Relaxed structures from a DFT study of interstitial Mo in GaSb (F-43m)

They can include metastable forms and reference structures, such as a clean host or a free molecule. Learned potentials proposed many of the starting structures, and made any amorphous part.

A periodic cell (Ga27MoSb27), relaxed in r2SCAN+rVV10 with forces of up to 0.35 eV/Å left:
55
Lattice="9.157 0 -9.157 0 9.157 -9.157 9.157 9.157 0" pbc="T T T"
Ga 12.252 12.297 -18.196
Ga 15.225 15.269 -18.182
Sb 16.765 16.859 -16.757
Sb 10.676 10.75 -16.738
Sb 13.974 13.564 -16.555
Ga 12.228 9.269 -15.189
Ga 18.19 15.266 -15.217
Ga 12.167 15.257 -15.123
Sb 16.563 13.569 -13.951
Sb 13.945 10.902 -13.938
Sb 10.671 7.637 -13.747
Sb 7.595 10.718 -13.709
Sb 13.653 16.921 -13.671
Sb 10.517 13.83 -13.594
Mo 13.629 13.786 -13.65
Ga 9.118 9.133 -12.253
Ga 12.171 6.133 -12.168
Ga 15.199 9.275 -12.22
Ga 12.154 12.293 -12.169
Ga 18.2 12.29 -12.237
Ga 15.101 15.253 -12.184
Sb 7.608 7.511 -10.785
Sb 10.771 10.61 -10.784
Sb 10.67 4.562 -10.667
Sb 13.752 7.636 -10.672
Sb 16.747 10.741 -10.662
Sb 4.572 10.742 -10.623
Sb 7.582 13.754 -10.601
Sb 10.618 16.884 -10.609
Sb 13.598 13.807 -10.525
Ga 6.07 9.042 -9.274
Ga 9.319 12.233 -9.31
Ga 9.117 0.109 -9.096
Ga 6.061 3.081 -9.135
Ga 9.134 6.07 -9.149
Ga 12.25 9.135 -9.131
Ga 2.941 6.225 -9.034
Sb 8.03 10.306 -8.014
Sb 7.596 4.591 -7.597
Sb 10.774 7.511 -7.631
Sb 4.568 7.697 -7.572
Sb 13.699 10.716 -7.599
Sb 10.611 13.757 -7.578
Ga 6.554 11.754 -6.542
Ga 6.073 0.035 -6.077
Ga 3.027 3.091 -6.075
Ga 9.142 3.089 -6.058
Ga 6.085 6.125 -6.079
Ga 9.293 9.032 -6.061
Sb 7.574 7.702 -4.565
Sb 10.628 10.743 -4.566
Sb 4.552 4.618 -4.545
Ga 2.971 0.109 -2.963
Ga 6.085 3.089 -3.021
Ga 9.029 6.234 -2.924

A periodic cell (Ga64MoSb64, charge +1, atomic moments summing to 0.8 μB), relaxed in r2SCAN+rVV10 with forces of up to 0.10 eV/Å left:
129
Lattice="-12.2093 0 12.2093 0 12.2093 12.2093 -12.2093 12.2093 0" pbc="T T T"
Ga -3.076 6.098 3.078
Ga -9.141 12.178 3.081
Ga -12.205 15.252 3.065
Sb -7.593 7.629 4.499
Sb -4.589 4.53 4.594
Sb -10.686 10.649 4.602
Sb -13.725 13.72 4.583
Ga -9.157 3.08 6.097
Ga -12.172 6.113 6.106
Ga -6.052 6.138 6.056
Ga -15.258 9.155 6.107
Ga -9.087 9.188 6.078
Ga -18.313 12.209 6.107
Ga -12.203 12.2 6.126
Ga -15.244 15.239 6.122
Sb -4.498 7.631 7.599
Mo -7.625 7.677 7.627
Sb -13.733 10.677 7.64
Sb -7.621 10.79 7.622
Sb -16.791 13.736 7.638
Sb -10.681 13.75 7.626
Sb -13.732 16.792 7.628
Sb -7.668 4.64 7.672
Sb -10.634 7.594 7.699
Ga -6.08 9.191 9.094
Ga -3.082 12.176 9.143
Ga -6.095 3.079 9.161
Ga -15.259 6.109 9.157
Ga -18.312 9.157 9.155
Ga -12.182 9.173 9.174
Ga -21.362 12.209 9.156
Ga -15.261 12.206 9.17
Ga -9.183 12.242 9.185
Ga -12.206 15.27 9.157
Ga -15.246 18.294 9.181
Ga -9.297 5.978 9.293
Sb -7.702 7.59 10.637
Sb -13.72 7.63 10.676
Sb -4.601 10.649 10.692
Sb -16.787 10.678 10.688
Sb -10.69 10.711 10.696
Sb -19.833 13.741 10.675
Sb -13.732 13.745 10.679
Sb -7.622 13.75 10.683
Sb -16.778 16.787 10.691
Sb -10.677 16.793 10.679
Sb -13.726 19.843 10.681
Sb -10.781 4.458 10.783
Ga -18.31 6.108 12.207
Ga -6.103 6.112 12.178
Ga -21.358 9.157 12.205
Ga -15.242 9.16 12.201
Ga -9.172 9.171 12.188
Ga -18.303 12.213 12.205
Ga -12.214 12.233 12.219
Ga -6.124 12.201 12.208
Ga -15.248 15.264 12.213
Ga -9.152 15.271 12.207
Ga -3.063 15.252 12.207
Ga -12.203 18.31 12.205
Ga -15.255 21.348 12.215
Ga -12.208 24.409 12.21
Ga -12.249 6.103 12.252
Ga -21.346 15.209 12.257
Sb -16.767 7.629 13.726
Sb -10.675 7.629 13.725
Sb -19.834 10.687 13.732
Sb -13.727 10.691 13.731
Sb -7.638 10.678 13.736
Sb -16.784 13.747 13.729
Sb -10.673 13.747 13.735
Sb -4.581 13.722 13.729
Sb -19.841 16.806 13.723
Sb -13.732 16.798 13.734
Sb -7.625 16.794 13.734
Sb -16.792 19.837 13.735
Sb -10.679 19.844 13.727
Sb -13.736 22.891 13.738
Sb -13.764 4.56 13.767
Sb -22.893 13.7 13.77
Ga -18.259 9.194 15.234
Ga -12.201 9.159 15.246
Ga -15.237 12.237 15.244
Ga -6.121 15.241 15.248
Ga -18.308 15.278 15.246
Ga -12.209 15.266 15.25
Ga -9.178 18.296 15.247
Ga -9.155 6.108 15.262
Ga -6.105 9.154 15.261
Ga -9.168 12.206 15.264
Ga -15.261 18.308 15.266
Ga -12.213 21.349 15.256
Ga -15.263 24.413 15.266
Sb -13.725 7.627 16.771
Sb -16.763 10.714 16.766
Sb -10.686 10.678 16.789
Sb -7.636 13.736 16.794
Sb -19.837 13.752 16.775
Sb -13.723 13.751 16.788
Sb -22.89 16.791 16.786
Sb -16.788 16.788 16.791
Sb -10.687 16.788 16.78
Sb -19.838 19.843 16.787
Sb -13.729 19.838 16.797
Sb -16.788 22.892 16.791
Ga -12.206 6.107 18.313
Ga -15.233 9.192 18.263
Ga -18.268 12.25 18.272
Ga -12.202 12.214 18.306
Ga -21.358 15.27 18.312
Ga -15.241 15.28 18.312
Ga -18.311 18.317 18.313
Ga -21.363 21.366 18.314
Sb -13.73 10.687 19.836
Sb -10.67 13.742 19.835
Sb -16.77 13.754 19.84
Sb -19.837 16.795 19.838
Sb -13.717 16.808 19.845
Sb -22.89 19.842 19.837
Sb -16.785 19.843 19.84
Sb -19.838 22.896 19.84
Ga -12.255 15.207 21.348
Ga -12.204 9.156 21.36
Ga -18.309 15.271 21.36
Ga -21.363 18.317 21.364
Sb -13.77 13.697 22.895
Sb -16.783 16.792 22.891
Sb -19.835 19.842 22.891
Sb -22.889 22.895 22.891

A periodic cell (Ga27MoSb27, charge +3, net moment 3 μB), relaxed in HSE06:
55
Lattice="9.157 0 -9.157 0 9.157 -9.157 9.157 9.157 0" pbc="T T T"
Sb 10.679 10.66 -16.793
Sb 13.748 13.712 -16.77
Sb 16.807 16.791 -16.784
Ga 6.155 9.168 -15.282
Ga 9.168 12.168 -15.279
Sb 10.707 7.609 -13.718
Sb 7.637 10.691 -13.714
Sb 13.739 10.668 -13.723
Sb 10.703 13.714 -13.719
Mo 13.746 13.691 -13.739
Sb 16.797 13.723 -13.726
Sb 13.75 16.789 -13.73
Ga 9.165 9.142 -12.248
Ga 3.036 9.163 -12.174
Ga 6.108 12.211 -12.205
Ga 9.16 15.286 -12.162
Ga 6.182 6.186 -12.122
Ga 12.13 12.117 -12.107
Sb 10.703 4.569 -10.683
Sb 13.745 7.606 -10.686
Sb 4.596 10.687 -10.682
Sb 16.815 10.66 -10.658
Sb 7.633 13.721 -10.677
Sb 13.739 13.708 -10.679
Sb 10.695 16.787 -10.672
Sb 7.694 7.671 -10.615
Sb 10.636 10.609 -10.616
Ga 3.032 12.166 -9.151
Ga 9.174 18.288 -9.152
Ga 6.148 3.009 -9.141
Ga 9.166 6.033 -9.148
Ga 3.03 6.122 -9.141
Ga 6.058 9.143 -9.146
Ga 12.274 9.142 -9.146
Ga 9.163 12.238 -9.142
Ga 6.15 15.285 -9.148
Sb 10.637 7.668 -7.681
Sb 7.689 10.608 -7.67
Sb 7.634 4.565 -7.611
Sb 4.59 7.604 -7.609
Sb 13.74 10.686 -7.614
Sb 10.699 13.719 -7.613
Ga 12.149 6.196 -6.163
Ga 6.213 12.126 -6.171
Ga 3.073 3.053 -6.087
Ga 0.021 6.132 -6.128
Ga 6.107 6.077 -6.088
Ga 3.028 9.138 -6.133
Ga 9.17 9.141 -6.044
Sb 4.59 4.569 -4.568
Sb 7.628 7.606 -4.575
Sb 10.7 10.688 -4.579
Ga 0.017 3.009 -3.011
Ga 3.073 6.078 -3.05
Ga 6.155 9.139 -3.005

A periodic cell (Ga27MoSb27, charge +2, net moment 2 μB), relaxed in HSE06:
55
Lattice="9.157 0 -9.157 0 9.157 -9.157 9.157 9.157 0" pbc="T T T"
Ga 12.19 12.19 -18.302
Ga 15.281 15.283 -18.305
Sb 10.673 10.671 -16.798
Sb 13.756 13.705 -16.759
Sb 16.791 16.799 -16.791
Ga 12.193 9.169 -15.276
Ga 9.171 12.19 -15.281
Sb 16.799 13.707 -13.759
Sb 10.697 7.625 -13.736
Sb 7.635 10.709 -13.727
Sb 13.736 10.722 -13.738
Sb 10.711 13.71 -13.717
Mo 13.733 13.743 -13.737
Sb 13.728 16.882 -13.741
Ga 9.132 9.128 -12.252
Ga 6.091 6.156 -12.225
Ga 15.281 9.168 -12.194
Ga 9.165 15.284 -12.19
Ga 12.127 12.133 -12.103
Sb 10.692 4.575 -10.688
Sb 7.634 7.619 -10.678
Sb 13.741 7.623 -10.695
Sb 4.587 10.709 -10.68
Sb 16.797 10.672 -10.673
Sb 7.63 13.739 -10.684
Sb 13.708 13.702 -10.676
Sb 10.68 16.798 -10.679
Sb 10.623 10.6 -10.637
Ga 6.132 3.026 -9.154
Ga 3.03 6.132 -9.155
Ga 9.147 6.06 -9.168
Ga 6.061 9.128 -9.18
Ga 9.156 12.229 -9.159
Ga 9.157 18.301 -9.157
Ga 12.249 9.136 -9.146
Sb 10.65 7.634 -7.668
Sb 7.678 10.601 -7.692
Sb 7.628 4.575 -7.621
Sb 4.576 7.626 -7.616
Sb 13.724 10.702 -7.632
Sb 10.682 13.737 -7.633
Ga 6.22 12.134 -6.18
Ga 6.144 0.042 -6.141
Ga 3.057 3.071 -6.101
Ga 0.005 6.133 -6.129
Ga 6.103 6.095 -6.101
Ga 12.201 6.207 -6.114
Ga 9.172 9.136 -6.069
Sb 4.578 4.587 -4.579
Sb 7.622 7.622 -4.578
Sb 10.681 10.702 -4.591
Ga 6.101 3.071 -3.056
Ga 3.057 6.096 -3.054
Ga 3.013 0.043 -3.013
Ga 0.002 3.025 -3.026

A periodic cell (Ga27MoSb27, charge -1, net moment 1 μB), relaxed in HSE06:
55
Lattice="9.157 0 -9.157 0 9.157 -9.157 9.157 9.157 0" pbc="T T T"
Ga 12.252 12.296 -18.171
Ga 15.198 15.234 -18.164
Sb 10.679 10.735 -16.727
Sb 16.746 16.848 -16.745
Sb 13.976 13.519 -16.524
Ga 12.258 9.281 -15.163
Ga 9.164 12.261 -15.206
Ga 18.164 15.237 -15.197
Ga 12.215 15.267 -15.117
Sb 16.531 13.522 -13.967
Sb 13.939 10.959 -13.936
Sb 10.666 7.635 -13.771
Sb 7.606 10.733 -13.712
Mo 13.627 13.739 -13.659
Sb 13.65 16.951 -13.661
Sb 10.559 13.835 -13.601
Ga 9.123 9.131 -12.252
Ga 15.168 9.281 -12.258
Ga 12.161 6.145 -12.159
Ga 12.158 12.271 -12.155
Ga 18.171 12.291 -12.244
Ga 15.089 15.251 -12.232
Sb 7.601 7.507 -10.799
Sb 10.748 10.622 -10.756
Sb 10.671 4.539 -10.67
Sb 13.774 7.634 -10.668
Sb 16.729 10.731 -10.673
Sb 4.568 10.759 -10.61
Sb 7.588 13.778 -10.604
Sb 13.605 13.825 -10.551
Sb 10.622 16.904 -10.606
Ga 6.071 9.035 -9.281
Ga 9.298 12.243 -9.288
Ga 9.141 6.074 -9.158
Ga 15.208 12.254 -9.154
Ga 9.096 0.106 -9.087
Ga 12.253 9.135 -9.134
Ga 2.949 6.218 -9.047
Sb 8.054 10.273 -8.038
Sb 7.6 4.589 -7.599
Sb 10.786 7.512 -7.627
Sb 4.555 7.701 -7.577
Sb 13.704 10.733 -7.603
Sb 10.609 13.777 -7.574
Ga 6.553 11.69 -6.556
Ga 6.067 0.053 -6.07
Ga 3.021 3.1 -6.073
Ga 6.092 6.14 -6.082
Ga 9.301 9.028 -6.062
Sb 10.617 10.757 -4.557
Sb 4.551 4.631 -4.54
Sb 7.589 7.703 -4.55
Ga 2.974 0.134 -2.962
Ga 6.089 3.099 -3.014
Ga 9.062 6.226 -2.935

A periodic cell (Ga27MoSb27, charge +4), relaxed in HSE06:
55
Lattice="9.157 0 -9.157 0 9.157 -9.157 9.157 9.157 0" pbc="T T T"
Sb 10.669 10.643 -16.799
Sb 13.757 13.691 -16.777
Sb 16.805 16.779 -16.774
Ga 6.168 9.181 -15.283
Ga 12.184 9.155 -15.282
Ga 9.169 12.162 -15.287
Sb 10.708 7.616 -13.709
Sb 7.635 10.701 -13.709
Sb 13.741 10.665 -13.731
Sb 10.671 13.707 -13.723
Mo 13.73 13.653 -13.744
Sb 16.85 13.699 -13.74
Sb 13.741 16.867 -13.724
Ga 9.132 9.133 -12.251
Ga 15.246 15.281 -12.243
Ga 12.144 12.184 -12.125
Sb 10.711 4.563 -10.677
Sb 7.647 7.595 -10.659
Sb 13.745 7.61 -10.68
Sb 16.818 10.647 -10.654
Sb 4.594 10.697 -10.686
Sb 7.632 13.716 -10.683
Sb 10.688 16.78 -10.668
Sb 10.638 10.577 -10.622
Sb 13.732 13.687 -10.644
Ga 9.158 6.04 -9.155
Ga 6.05 9.132 -9.183
Ga 6.16 3.001 -9.141
Ga 3.036 6.131 -9.143
Ga 12.289 9.148 -9.121
Ga 3.027 12.162 -9.137
Ga 9.171 12.263 -9.146
Ga 6.147 15.285 -9.142
Ga 9.162 18.271 -9.147
Sb 10.662 7.612 -7.665
Sb 7.686 10.576 -7.69
Sb 7.631 4.563 -7.607
Sb 4.591 7.613 -7.609
Sb 13.744 10.693 -7.6
Sb 10.711 13.713 -7.611
Ga 3.087 3.071 -6.075
Ga 0.037 6.139 -6.126
Ga 6.114 6.101 -6.094
Ga 12.23 6.183 -6.071
Ga 6.225 12.177 -6.139
Ga 9.197 9.148 -6.042
Sb 4.592 4.595 -4.566
Sb 7.63 7.619 -4.583
Sb 10.704 10.699 -4.58
Ga 6.098 3.072 -3.054
Ga 3.012 0.027 -2.999
Ga 0.021 3.003 -2.997
Ga 3.066 6.099 -3.037
Ga 9.156 6.142 -3.015
Ga 6.145 9.158 -3.014

A periodic cell (Ga27MoSb27, charge -2), relaxed in HSE06:
55
Lattice="9.157 0 -9.157 0 9.157 -9.157 9.157 9.157 0" pbc="T T T"
Ga 12.246 12.282 -18.151
Ga 15.162 15.212 -18.138
Sb 10.67 10.717 -16.717
Sb 16.728 16.836 -16.732
Sb 13.998 13.459 -16.501
Ga 9.169 12.27 -15.205
Ga 18.144 15.221 -15.176
Ga 12.263 9.298 -15.123
Ga 12.238 15.249 -15.143
Sb 16.522 13.461 -13.999
Sb 13.939 11.016 -13.934
Sb 10.656 7.624 -13.77
Sb 7.606 10.741 -13.707
Mo 13.675 13.728 -13.704
Sb 13.646 16.939 -13.659
Sb 10.567 13.862 -13.614
Ga 15.111 9.286 -12.269
Ga 15.12 15.23 -12.263
Ga 9.132 9.137 -12.247
Ga 12.171 12.304 -12.168
Ga 18.151 12.274 -12.241
Ga 12.149 6.147 -12.14
Sb 7.61 7.498 -10.814
Sb 10.756 10.652 -10.762
Sb 10.667 4.52 -10.668
Sb 16.71 10.71 -10.677
Sb 13.775 7.623 -10.646
Sb 4.576 10.765 -10.601
Sb 7.578 13.803 -10.595
Sb 13.623 13.852 -10.561
Sb 10.613 16.927 -10.595
Ga 6.078 9.025 -9.291
Ga 9.296 12.271 -9.285
Ga 9.146 6.07 -9.162
Ga 15.208 12.258 -9.163
Ga 9.071 0.099 -9.075
Ga 12.247 9.14 -9.139
Ga 2.949 6.231 -9.047
Sb 8.102 10.242 -8.087
Sb 7.598 4.595 -7.599
Sb 10.798 7.505 -7.631
Sb 4.546 7.726 -7.572
Sb 13.7 10.742 -7.601
Sb 10.61 13.796 -7.563
Ga 6.567 11.595 -6.582
Ga 6.06 0.055 -6.063
Ga 3.02 3.114 -6.067
Ga 6.099 6.165 -6.082
Ga 9.307 9.02 -6.068
Sb 10.612 10.761 -4.56
Sb 4.553 4.65 -4.536
Sb 7.587 7.732 -4.535
Ga 2.973 0.141 -2.958
Ga 6.092 3.114 -3.007
Ga 9.058 6.241 -2.935

A periodic cell (Ga27MoSb27, charge +4, net moment 2 μB), relaxed in HSE06:
55
Lattice="9.157 0 -9.157 0 9.157 -9.157 9.157 9.157 0" pbc="T T T"
Sb 10.669 10.668 -16.803
Sb 13.739 13.713 -16.783
Sb 16.8 16.797 -16.796
Ga 12.177 9.165 -15.294
Sb 10.698 7.62 -13.728
Sb 7.623 10.696 -13.728
Sb 13.732 10.692 -13.737
Sb 10.691 13.717 -13.731
Mo 13.737 13.691 -13.741
Sb 16.786 13.717 -13.742
Sb 13.735 16.802 -13.738
Ga 9.144 9.153 -12.263
Ga 15.297 9.165 -12.176
Ga 6.166 6.202 -12.141
Ga 12.1 12.137 -12.101
Sb 10.694 4.574 -10.695
Sb 13.737 7.62 -10.696
Sb 4.581 10.693 -10.695
Sb 16.804 10.666 -10.668
Sb 7.624 13.729 -10.69
Sb 13.726 13.711 -10.687
Sb 10.677 16.795 -10.678
Sb 7.682 7.665 -10.63
Sb 10.622 10.599 -10.625
Ga 6.14 3.021 -9.151
Ga 9.155 6.045 -9.158
Ga 3.018 6.144 -9.15
Ga 15.297 6.146 -9.159
Ga 6.045 9.153 -9.169
Ga 9.156 12.255 -9.156
Ga 9.16 18.305 -9.158
Ga 12.266 9.154 -9.147
Sb 10.628 7.664 -7.689
Sb 7.685 10.601 -7.692
Sb 7.62 4.573 -7.62
Sb 4.578 7.619 -7.618
Sb 13.733 10.691 -7.622
Sb 10.689 13.726 -7.624
Ga 12.146 6.211 -6.171
Ga 6.22 12.141 -6.207
Ga 6.144 0.021 -6.137
Ga 9.154 3.024 -6.136
Ga 3.065 3.069 -6.096
Ga 0.013 6.149 -6.137
Ga 6.097 6.103 -6.099
Ga 9.168 9.156 -6.056
Sb 4.579 4.58 -4.579
Sb 7.617 7.62 -4.585
Sb 10.691 10.694 -4.589
Ga 6.095 3.07 -3.06
Ga 3.062 6.104 -3.056
Ga 3.018 0.02 -3.021
Ga 0.008 3.021 -3.018
Ga 9.147 6.149 -3.018
Ga 3.019 3.022 -0.005

A periodic cell (Ga27MoSb27, net moment 2 μB), relaxed in HSE06:
55
Lattice="9.157 0 -9.157 0 9.157 -9.157 9.157 9.157 0" pbc="T T T"
Ga 12.215 12.23 -18.28
Sb 10.697 10.696 -16.776
Sb 13.817 13.709 -16.776
Sb 16.79 16.835 -16.791
Ga 9.183 12.219 -15.26
Ga 18.287 15.27 -15.291
Ga 12.225 9.18 -15.241
Ga 12.287 15.285 -15.171
Sb 10.681 7.618 -13.758
Sb 16.767 13.701 -13.806
Sb 7.648 10.717 -13.731
Sb 13.75 10.755 -13.745
Sb 10.674 13.718 -13.672
Mo 13.735 13.668 -13.738
Sb 13.734 16.962 -13.727
Ga 15.162 15.273 -12.283
Ga 12.204 6.105 -12.206
Ga 9.119 9.103 -12.242
Ga 15.252 9.18 -12.227
Ga 18.28 12.224 -12.213
Ga 9.171 15.281 -12.171
Ga 12.112 12.155 -12.105
Sb 10.684 4.569 -10.687
Sb 7.589 7.559 -10.731
Sb 13.759 7.621 -10.69
Sb 10.651 10.57 -10.653
Sb 4.583 10.723 -10.663
Sb 16.777 10.694 -10.691
Sb 7.648 13.74 -10.668
Sb 13.673 13.72 -10.662
Sb 10.679 16.836 -10.674
Ga 9.158 0.039 -9.152
Ga 9.155 6.091 -9.161
Ga 6.07 9.096 -9.204
Ga 9.167 12.178 -9.169
Ga 15.262 12.216 -9.176
Ga 12.168 15.278 -9.158
Ga 12.245 9.102 -9.124
Ga 6.141 15.275 -9.143
Sb 7.692 10.549 -7.696
Sb 7.63 4.569 -7.627
Sb 4.558 7.625 -7.625
Sb 10.728 7.557 -7.601
Sb 13.726 10.716 -7.647
Sb 10.658 13.738 -7.642
Ga 6.23 12.109 -6.232
Ga 6.13 0.078 -6.131
Ga 3.045 3.073 -6.109
Ga 6.109 6.104 -6.109
Ga 9.206 9.095 -6.078
Sb 4.578 4.589 -4.579
Sb 7.631 7.622 -4.562
Sb 10.658 10.72 -4.586
Ga 3.018 0.085 -3.021
Ga 6.112 3.073 -3.046

A periodic cell (Ga27MoSb27), relaxed in HSE06:
55
Lattice="9.157 0 -9.157 0 9.157 -9.157 9.157 9.157 0" pbc="T T T"
Ga 12.221 12.213 -18.295
Sb 10.687 10.697 -16.784
Sb 13.792 13.731 -16.794
Sb 16.791 16.821 -16.791
Ga 12.202 9.166 -15.269
Ga 9.179 12.215 -15.248
Ga 12.225 15.27 -15.244
Sb 10.684 7.62 -13.752
Sb 16.788 13.734 -13.782
Sb 7.636 10.692 -13.735
Sb 13.752 10.672 -13.748
Sb 10.666 13.754 -13.683
Mo 13.724 13.799 -13.724
Sb 13.729 16.843 -13.731
Ga 9.144 9.127 -12.233
Ga 15.275 9.167 -12.2
Ga 6.108 12.214 -12.206
Ga 12.184 12.186 -12.18
Ga 18.293 12.21 -12.219
Ga 9.157 15.283 -12.17
Ga 15.231 15.264 -12.221
Sb 10.687 4.566 -10.689
Sb 7.617 7.595 -10.704
Sb 13.753 7.62 -10.688
Sb 10.677 10.632 -10.683
Sb 4.582 10.691 -10.677
Sb 16.788 10.693 -10.68
Sb 7.639 13.731 -10.673
Sb 13.686 13.747 -10.655
Sb 10.68 16.821 -10.677
Ga 9.161 0.022 -9.153
Ga 9.155 6.078 -9.16
Ga 6.089 9.124 -9.175
Ga 9.167 12.184 -9.169
Ga 15.252 12.208 -9.171
Ga 12.168 15.279 -9.151
Ga 12.232 9.127 -9.15
Ga 6.14 15.275 -9.148
Sb 7.662 10.622 -7.663
Sb 7.627 4.566 -7.625
Sb 4.565 7.624 -7.628
Sb 10.698 7.595 -7.627
Sb 13.73 10.689 -7.637
Sb 10.667 13.728 -7.636
Ga 6.111 0.018 -6.112
Ga 3.05 3.058 -6.106
Ga 6.105 6.102 -6.105
Ga 9.176 9.122 -6.091
Ga 6.153 12.159 -6.149
Ga 9.143 15.272 -6.135
Sb 4.579 4.578 -4.579
Sb 7.628 7.624 -4.567
Sb 10.672 10.693 -4.585
Ga 3.052 6.102 -3.053
Ga 3.038 0.027 -3.042

A periodic cell (Ga27MoSb27, charge +1, net moment 3 μB), relaxed in HSE06 with forces of up to 0.15 eV/Å left:
55
Lattice="9.157 0 -9.157 0 9.157 -9.157 9.157 9.157 0" pbc="T T T"
Ga 12.201 12.212 -18.276
Ga 15.276 15.27 -18.28
Sb 10.69 10.667 -16.785
Sb 16.776 16.828 -16.783
Sb 13.763 13.704 -16.729
Ga 9.205 12.211 -15.27
Ga 18.293 15.284 -15.291
Sb 16.785 13.708 -13.78
Sb 10.676 7.606 -13.739
Sb 7.659 10.74 -13.723
Sb 13.733 10.653 -13.738
Mo 13.73 13.641 -13.741
Sb 10.758 13.701 -13.712
Sb 13.739 17.014 -13.731
Ga 15.167 15.316 -12.301
Ga 9.112 9.108 -12.246
Ga 18.284 12.203 -12.19
Ga 9.205 15.27 -12.196
Ga 12.151 12.078 -12.089
Sb 10.683 4.564 -10.68
Sb 7.591 7.58 -10.716
Sb 13.742 7.605 -10.676
Sb 4.593 10.74 -10.66
Sb 16.78 10.664 -10.689
Sb 13.689 13.711 -10.677
Sb 7.646 13.759 -10.677
Sb 10.692 16.829 -10.689
Sb 10.616 10.58 -10.639
Ga 9.155 0.004 -9.157
Ga 9.143 6.08 -9.172
Ga 6.063 9.11 -9.196
Ga 9.152 12.212 -9.161
Ga 15.282 12.205 -9.18
Ga 12.179 15.283 -9.167
Ga 12.244 9.127 -9.135
Sb 7.674 10.581 -7.696
Sb 13.72 10.734 -7.655
Sb 7.64 4.564 -7.627
Sb 4.574 7.607 -7.63
Sb 10.679 7.608 -7.643
Sb 10.665 13.748 -7.642
Ga 6.219 12.081 -6.168
Ga 6.145 0.117 -6.144
Ga 3.045 3.087 -6.108
Ga 6.116 6.091 -6.109
Ga 12.273 6.249 -6.05
Ga 3.04 9.129 -6.111
Ga 9.184 9.125 -6.077
Sb 4.578 4.593 -4.58
Sb 7.648 7.602 -4.575
Sb 10.655 10.732 -4.594
Ga 6.115 9.125 -3.05
Ga 3.011 0.117 -3.012
Ga 6.113 3.09 -3.048
Ga 3.047 6.091 -3.044

A periodic cell (Ga27MoSb27, charge +1, net moment 1 μB), relaxed in HSE06 with forces of up to 0.14 eV/Å left:
55
Lattice="9.157 0 -9.157 0 9.157 -9.157 9.157 9.157 0" pbc="T T T"
Ga 12.203 12.202 -18.308
Sb 10.687 10.688 -16.787
Sb 13.786 13.717 -16.804
Sb 16.792 16.817 -16.794
Ga 12.21 9.181 -15.261
Ga 9.168 12.201 -15.268
Ga 12.226 15.28 -15.25
Sb 16.805 13.72 -13.779
Sb 10.695 7.623 -13.746
Sb 7.63 10.7 -13.726
Sb 13.734 10.764 -13.736
Sb 10.672 13.72 -13.689
Mo 13.74 13.778 -13.732
Sb 13.737 16.852 -13.735
Ga 9.131 9.117 -12.249
Ga 15.266 9.182 -12.207
Ga 18.306 12.196 -12.199
Ga 9.166 15.283 -12.174
Ga 15.252 15.271 -12.219
Ga 12.108 12.178 -12.11
Sb 10.685 4.575 -10.69
Sb 7.619 7.606 -10.691
Sb 13.747 7.625 -10.698
Sb 4.588 10.699 -10.685
Sb 16.792 10.68 -10.678
Sb 7.644 13.734 -10.673
Sb 13.687 13.716 -10.667
Sb 10.679 16.817 -10.677
Sb 10.642 10.585 -10.648
Ga 9.162 0.013 -9.152
Ga 9.153 6.078 -9.161
Ga 6.064 9.12 -9.18
Ga 9.155 12.188 -9.158
Ga 15.273 12.198 -9.163
Ga 6.142 15.283 -9.154
Ga 12.171 15.282 -9.158
Ga 12.244 9.119 -9.137
Sb 7.666 10.586 -7.67
Sb 7.627 4.574 -7.627
Sb 4.569 7.623 -7.619
Sb 10.689 7.599 -7.629
Sb 13.723 10.699 -7.635
Sb 10.669 13.728 -7.643
Ga 6.207 12.181 -6.201
Ga 6.128 0.035 -6.129
Ga 3.05 3.07 -6.106
Ga 6.106 6.099 -6.103
Ga 9.18 9.117 -6.072
Ga 9.153 15.283 -6.142
Sb 4.578 4.584 -4.58
Sb 7.619 7.625 -4.567
Sb 10.678 10.698 -4.591
Ga 3.054 6.098 -3.054
Ga 3.028 0.034 -3.031
Ga 6.108 3.072 -3.05

A periodic cell (Ga27MoSb27, charge +3, net moment 3 μB), relaxed in DD-RSH-CAM:
55
Lattice="9.157 0 -9.157 0 9.157 -9.157 9.157 9.157 0" pbc="T T T"
Sb 10.679 10.66 -16.793
Sb 13.747 13.71 -16.764
Sb 16.806 16.79 -16.783
Ga 6.154 9.168 -15.281
Ga 9.17 12.171 -15.277
Sb 10.709 7.609 -13.719
Sb 7.636 10.693 -13.714
Sb 13.74 10.677 -13.724
Sb 10.708 13.714 -13.72
Mo 13.746 13.694 -13.738
Sb 16.792 13.723 -13.724
Sb 13.751 16.784 -13.731
Ga 9.165 9.142 -12.251
Ga 3.038 9.162 -12.176
Ga 6.107 12.213 -12.205
Ga 9.161 15.284 -12.164
Ga 6.19 6.193 -12.113
Ga 12.122 12.11 -12.1
Sb 10.704 4.567 -10.684
Sb 13.746 7.605 -10.687
Sb 4.595 10.689 -10.683
Sb 16.814 10.66 -10.659
Sb 7.633 13.721 -10.677
Sb 13.739 13.707 -10.684
Sb 10.697 16.785 -10.674
Sb 7.701 7.677 -10.607
Sb 10.629 10.601 -10.609
Ga 9.174 18.286 -9.152
Ga 6.146 3.011 -9.142
Ga 9.165 6.029 -9.148
Ga 3.032 6.12 -9.143
Ga 6.055 9.143 -9.146
Ga 12.277 9.142 -9.146
Ga 3.034 12.169 -9.15
Ga 9.163 12.238 -9.141
Ga 6.146 15.283 -9.145
Sb 10.63 7.674 -7.689
Sb 7.695 10.601 -7.677
Sb 7.632 4.564 -7.609
Sb 4.589 7.602 -7.608
Sb 13.74 10.687 -7.612
Sb 10.699 13.72 -7.613
Ga 12.141 6.203 -6.172
Ga 6.221 12.119 -6.178
Ga 3.073 3.054 -6.087
Ga 0.02 6.13 -6.125
Ga 6.106 6.076 -6.087
Ga 3.03 9.142 -6.13
Ga 9.17 9.141 -6.042
Sb 4.59 4.569 -4.568
Sb 7.628 7.604 -4.574
Sb 10.701 10.689 -4.579
Ga 3.074 6.078 -3.05
Ga 0.016 3.012 -3.013
Ga 6.153 9.142 -3.008
